Simulation summary

Crystal, Symmetry, System, measured, Theory, Calculated widest gap near the Fermi level [eV], Calculated gap between filled and empty levels [eV]
BaHgSe2, "Pmc2_1, no. 26", "S atom occupying a Se lattice site (site 4 of 4), substituted fraction x = 1/16", undoped BaHgSe2 (Pmc21): band gap = 1.56 eV (optical diffuse reflectance spectroscopy), r2SCAN, 1.199, 1.199